{"compound": "1T-hafnium disulphide", "experiment": "a = 3.635, c = 5.837 Å (octahedral coordination), density = 6.03 g/cm³", "method": "r2SCAN+D3(BJ)", "length of lattice vector a [Å]": 3.620, "unit-cell parameter c [Å]": 5.864, "mass density [g/cm³]": 6.055, "⟨d_NN⟩ [Å]": 2.534, "mean separation ⟨d⟩ between hafnium and its 6 closest neighbors [Å]": 2.534}
{"compound": "ordered MgSe0.5Te0.5", "space_group": "#156", "method": "DFT (r2SCAN)", "length of lattice vector a [Å]": 4.391, "unit-cell parameter c [Å]": 7.136, "mass density [g/cm³]": 3.556, "⟨d_NN⟩ [Å]": 2.630, "minimum first-shell distance around Te [Å]": 2.744, "maximum distance from Te to its first-shell neighbors [Å]": 2.802}
{"compound": "ordered Hf0.5Ti0.5SeTe", "space_group": "#164", "method": "r2SCAN+D3(BJ)", "length of lattice vector a [Å]": 3.750, "unit-cell parameter c [Å]": 12.74, "mass density [g/cm³]": 6.845, "⟨d_NN⟩ [Å]": 2.720, "minimum first-shell distance around Hf [Å]": 2.843, "maximum distance from Hf to its first-shell neighbors [Å]": 2.843}
{"compound": "LaSeF (lanthanum fluoride selenide)", "space_group": "#194", "experiment": "a = 4.217, c = 8.188 Å", "method": "DFT (r2SCAN)", "length of lattice vector a [Å]": 4.223, "unit-cell parameter c [Å]": 8.247, "mass density [g/cm³]": 6.177, "⟨d_NN⟩ [Å]": 2.690}
{"compound": "RbAgGaF6", "space_group": "#5", "method": "DFT (r2SCAN)", "length of lattice vector a [Å]": 5.730, "b [Å]": 9.403, "unit-cell parameter c [Å]": 5.915, "mass density [g/cm³]": 3.931, "⟨d_NN⟩ [Å]": 2.020, "lattice angle β of the conventional cell [deg]": 91.79}
{"compound": "ordered Ga0.25Al0.75As0.5P0.25Sb0.25", "space_group": "#6", "system": "(001) in-plane biaxial strain of -0.5%", "method": "hybrid DFT (HSE06)", "length of lattice vector a [Å]": 7.013, "b [Å]": 4.045, "unit-cell parameter c [Å]": 7.066, "mass density [g/cm³]": 3.979, "⟨d_NN⟩ [Å]": 2.445, "minimum first-shell distance around As [Å]": 2.446}
{"compound": "Hf2FeCu", "space_group": "#225", "method": "DFT (r2SCAN)", "length of lattice vector a [Å]": 6.382, "mass density [g/cm³]": 12.17, "⟨d_NN⟩ [Å]": 2.763}
{"compound": "BeCd2ZnS4", "space_group": "R3m", "method": "DFT (r2SCAN)", "length of lattice vector a [Å]": 3.868, "unit-cell parameter c [Å]": 38.94, "mass density [g/cm³]": 4.219, "⟨d_NN⟩ [Å]": 2.325}
{"compound": "ordered Mg0.5Cd0.5GeP1.5As0.5", "space_group": "#1", "system": "uniaxial strain ∥ [010]: +3%", "method": "DFT (r2SCAN)", "length of lattice vector a [Å]": 5.753, "b [Å]": 6.008, "unit-cell parameter c [Å]": 6.745, "mass density [g/cm³]": 4.046, "⟨d_NN⟩ [Å]": 2.406, "minimum first-shell distance around As [Å]": 2.435}
{"compound": "Rb3CdH5", "space_group": "I4/mcm", "system": "+0.8% biaxial strain in the (001) plane", "method": "DFT (r2SCAN)", "length of lattice vector a [Å]": 8.023, "unit-cell parameter c [Å]": 12.07, "mass density [g/cm³]": 3.196, "⟨d_NN⟩ [Å]": 2.321, "minimum first-shell distance around Rb [Å]": 2.892, "maximum distance from Rb to its first-shell neighbors [Å]": 3.339}
{"compound": "Ag3AuTeSe", "space_group": "R3", "method": "hybrid DFT (HSE06)", "length of lattice vector a [Å]": 7.613, "unit-cell parameter c [Å]": 8.740, "mass density [g/cm³]": 8.258, "⟨d_NN⟩ [Å]": 2.637, "minimum first-shell distance around Ag [Å]": 2.754, "maximum distance from Ag to its first-shell neighbors [Å]": 3.078}
{"compound": "Ga4AlBN6", "space_group": "#146", "system": "pressurized to 6 GPa", "method": "hybrid DFT (HSE06)", "length of lattice vector a [Å]": 5.268, "unit-cell parameter c [Å]": 14.79, "mass density [g/cm³]": 5.616, "⟨d_NN⟩ [Å]": 1.764, "minimum first-shell distance around Ga [Å]": 1.862, "maximum distance from Ga to its first-shell neighbors [Å]": 1.967}
{"compound": "ordered Mg1.5Zn0.5ScAu", "space_group": "#115", "method": "DFT (r2SCAN)", "length of lattice vector a [Å]": 4.704, "unit-cell parameter c [Å]": 6.707, "mass density [g/cm³]": 6.960, "⟨d_NN⟩ [Å]": 2.863}
{"compound": "Ir6Zn3Al2Ga", "space_group": "Immm", "method": "DFT (r2SCAN)", "length of lattice vector a [Å]": 4.240, "b [Å]": 6.006, "unit-cell parameter c [Å]": 12.72, "mass density [g/cm³]": 15.10, "⟨d_NN⟩ [Å]": 2.590, "minimum first-shell distance around Zn [Å]": 2.583}
{"compound": "Si5C", "space_group": "#119", "method": "DFT (r2SCAN)", "length of lattice vector a [Å]": 3.579, "unit-cell parameter c [Å]": 15.42, "mass density [g/cm³]": 2.563, "⟨d_NN⟩ [Å]": 2.167, "minimum first-shell distance around Si [Å]": 2.049, "maximum distance from Si to its first-shell neighbors [Å]": 2.294}
{"compound": "Li2LaPd2", "space_group": "#69", "method": "DFT (r2SCAN)", "length of lattice vector a [Å]": 5.580, "b [Å]": 5.560, "unit-cell parameter c [Å]": 12.64, "mass density [g/cm³]": 6.191, "⟨d_NN⟩ [Å]": 2.752, "mean separation ⟨d⟩ between lithium and its 8 closest neighbors [Å]": 2.726}
{"compound": "Hg2InAlI4", "space_group": "P1", "method": "DFT-PBEsol", "length of lattice vector a [Å]": 6.728, "b [Å]": 6.832, "unit-cell parameter c [Å]": 7.324, "mass density [g/cm³]": 5.946, "⟨d_NN⟩ [Å]": 2.752, "minimum first-shell distance around Al [Å]": 2.534}
{"compound": "khatyrkite (Al2Cu)", "experiment": "a = 6.05, c = 4.88 Å (C16), density = 4.36 g/cm³ (θ)", "method": "DFT (r2SCAN)", "length of lattice vector a [Å]": 5.987, "unit-cell parameter c [Å]": 4.813, "mass density [g/cm³]": 4.524, "⟨d_NN⟩ [Å]": 2.504, "shortest Cu–X distance (X any atom) [Å]": 2.407}
{"compound": "RbTaSCl4", "space_group": "#5", "method": "DFT-PBEsol", "length of lattice vector a [Å]": 11.61, "b [Å]": 5.105, "unit-cell parameter c [Å]": 7.027, "mass density [g/cm³]": 3.782, "⟨d_NN⟩ [Å]": 2.458, "lattice angle β of the conventional cell [deg]": 111.9}
{"compound": "NiFe", "space_group": "#12", "experiment": "NiFe (tetrataenite, P4/mmm): density = 8.275 g/cm³ (calculated from cell)", "method": "DFT-PBEsol", "length of lattice vector a [Å]": 3.489, "b [Å]": 3.490, "unit-cell parameter c [Å]": 3.533, "mass density [g/cm³]": 8.843, "⟨d_NN⟩ [Å]": 2.467, "mean separation ⟨d⟩ between nickel and its 12 closest neighbors [Å]": 2.478}
{"compound": "LiCuGa2Se4", "space_group": "#121", "method": "hybrid DFT (HSE06)", "length of lattice vector a [Å]": 5.545, "unit-cell parameter c [Å]": 11.72, "mass density [g/cm³]": 4.846, "⟨d_NN⟩ [Å]": 2.441, "mean separation ⟨d⟩ between selenium and its 4 closest neighbors [Å]": 2.448}
{"compound": "ZnGa2S2Te2", "space_group": "#5", "method": "DFT (r2SCAN)", "length of lattice vector a [Å]": 7.921, "b [Å]": 10.98, "unit-cell parameter c [Å]": 5.709, "mass density [g/cm³]": 4.790, "⟨d_NN⟩ [Å]": 2.407, "lattice angle β of the conventional cell [deg]": 133.0}
{"compound": "RbPtO6I", "space_group": "P312", "system": "+1.6% biaxial strain in the (11-20) plane", "method": "DFT (r2SCAN)", "length of lattice vector a [Å]": 5.238, "unit-cell parameter c [Å]": 6.511, "mass density [g/cm³]": 5.476, "⟨d_NN⟩ [Å]": 2.036, "minimum first-shell distance around Rb [Å]": 2.907, "maximum distance from Rb to its first-shell neighbors [Å]": 2.915}
{"compound": "VMoNbS6", "space_group": "#8", "system": "(001) in-plane biaxial strain of -1%", "method": "r2SCAN+D3(BJ)", "length of lattice vector a [Å]": 16.55, "b [Å]": 3.192, "unit-cell parameter c [Å]": 6.298, "mass density [g/cm³]": 4.515, "⟨d_NN⟩ [Å]": 2.366, "minimum first-shell distance around Nb [Å]": 2.428}
{"compound": "B2NP", "space_group": "#115", "method": "DFT-PBEsol", "length of lattice vector a [Å]": 2.886, "unit-cell parameter c [Å]": 4.134, "mass density [g/cm³]": 3.212, "⟨d_NN⟩ [Å]": 1.728, "minimum first-shell distance around N [Å]": 1.675, "maximum distance from N to its first-shell neighbors [Å]": 1.675}
{"compound": "Ba4Zr3PbO12", "space_group": "#229", "system": "uniaxial strain ∥ [111]: +1.6%", "method": "hybrid DFT (HSE06)", "length of lattice vector a [Å]": 8.438, "mass density [g/cm³]": 6.759, "⟨d_NN⟩ [Å]": 2.265, "minimum first-shell distance around Ba [Å]": 2.961, "maximum distance from Ba to its first-shell neighbors [Å]": 3.008, "avg. transverse strain ε_T [%]": -0.422}
{"compound": "CaCo2Si2", "space_group": "#139", "system": "(001) in-plane biaxial strain of +2.4%", "experiment": "unstrained CaCo2Si2 (I4/mmm): a = 3.916, c = 9.918 Å (X-ray diffraction)", "method": "DFT (r2SCAN)", "length of lattice vector a [Å]": 3.959, "unit-cell parameter c [Å]": 9.709, "mass density [g/cm³]": 4.674, "⟨d_NN⟩ [Å]": 2.438, "minimum first-shell distance around Si [Å]": 2.275, "maximum distance from Si to its first-shell neighbors [Å]": 2.275}
{"compound": "Ag2CdZrS4", "space_group": "I-42m", "method": "hybrid DFT (HSE06)", "length of lattice vector a [Å]": 5.828, "unit-cell parameter c [Å]": 11.74, "mass density [g/cm³]": 4.562, "⟨d_NN⟩ [Å]": 2.476, "minimum first-shell distance around S [Å]": 2.420, "maximum distance from S to its first-shell neighbors [Å]": 2.572}
{"compound": "beta-MoB", "space_group": "Cmcm", "system": "+0.8% biaxial strain in the (001) plane", "experiment": "MoB (Cmcm): a = 3.142, b = 8.496, c = 3.072 Å (on the paper's own axes); unstrained MoB (β, Cmcm): density = 8.4 g/cm³", "method": "DFT (r2SCAN)", "length of lattice vector a [Å]": 3.171, "b [Å]": 8.565, "unit-cell parameter c [Å]": 3.066, "mass density [g/cm³]": 8.517, "⟨d_NN⟩ [Å]": 2.081, "minimum first-shell distance around B [Å]": 1.841}
{"compound": "TiPdGe", "space_group": "P-62m", "experiment": "a = 6.603, c = 3.7 Å (293 K, diffraction)", "method": "DFT (r2SCAN)", "length of lattice vector a [Å]": 6.594, "unit-cell parameter c [Å]": 3.716, "mass density [g/cm³]": 8.080, "⟨d_NN⟩ [Å]": 2.562}
{"compound": "TiVGe", "space_group": "I4/mmm", "method": "DFT (r2SCAN)", "length of lattice vector a [Å]": 3.593, "unit-cell parameter c [Å]": 13.91, "mass density [g/cm³]": 6.338, "⟨d_NN⟩ [Å]": 2.581}
{"compound": "1T-vanadium disulfide", "system": "uniaxial strain ∥ [11-20]: +1.2%", "experiment": "unstrained VS2 (octahedral, P-3m1): a = 3.29, c = 5.66 Å (metal-rich sample)", "method": "r2SCAN+D3(BJ)", "length of lattice vector a [Å]": 3.252, "unit-cell parameter c [Å]": 5.682, "mass density [g/cm³]": 3.646, "⟨d_NN⟩ [Å]": 2.348, "minimum first-shell distance around V [Å]": 2.348, "maximum distance from V to its first-shell neighbors [Å]": 2.360}